DFT results

According to r2SCAN+D3, Na$_{2}$HfSe$_{3}$ (C2/m) has a mean atomic volume of 23.1 Å3/atom. At the GGA-PBE level, defect chalcopyrite Hg2SnSe4 (I-4) shows a mean atomic volume of 30.1 Å3/atom. Experiment gives it a volume of 27.55 Å³/atom (diffraction).